DFT results

crystal; symmetry; system; method; atomic volume [Å3/atom]; measured
monoclinic BAsO₃; P2₁/c; -; GGA-PBE; 16.9; -
cubic Cs₃ScF₆; Fm3̄m; -; GGA-PBE; 23.4; -
Hg2CdZnTe4; I-42m; -; r²SCAN+rVV10; 32.9; -
CsAg2TaTe4; P2; -; r²SCAN; 40.6; -
orthorhombic SrVF₄; Cmc2₁; -; r²SCAN+U; 14.3; -
tetragonal LiMn₃O₄; P4̄m2; -; r²SCAN; 9.7; -
NaSn2Cl5; I4/mcm; -; r²SCAN+rVV10; 25.5; -
rhombohedral BaTiO3; R3m; -; HSE; 12.9; volume 12.85 Å³/atom (diffraction)
monoclinic Li₂Mn₃O₂Se₂; P2₁/m; -; r²SCAN; 14.8; -
orthorhombic Ca₆IrHg₃; Immm; -; r²SCAN; 28.4; -
TiV2B2C; Cmmm; -; GGA-PBE; 9.6; -
monoclinic VMoB₄; P2₁/m; -; r²SCAN; 8.7; -
TiCrGe; P-62m; no spin; GGA-PBE; 14.4; -
Li4YF7; F-43m; -; GGA-PBE; 13.9; -
tetragonal Sr₂ZnIrO₆; I4/m; -; r²SCAN; 12.4; -
LaMnRuGe2; P4/nmm; -; r²SCAN; 19.4; -
RbSrYF6; P-6; -; HSE; 14.7; -
Mg2Mn2NiAs3; P63/mmc; -; r²SCAN; 18.1; -
NiGa3S6; P1; -; r²SCAN; 21.4; -
tetragonal K₃CuC₄; P4₂/mcm; -; r²SCAN; 25.0; -
tetragonal ZnBe₂MoN₄; P4̄2m; -; r²SCANh; 9.8; -
orthorhombic KMnO₂; Pmn2₁; -; GGA-PBEsol; 13.0; -
hexagonal Ta₃Co₃B₂P; P6̄2m; -; r²SCAN; 11.4; -
orthorhombic KV₂O₅; Cmme; -; r²SCAN+U; 16.6; -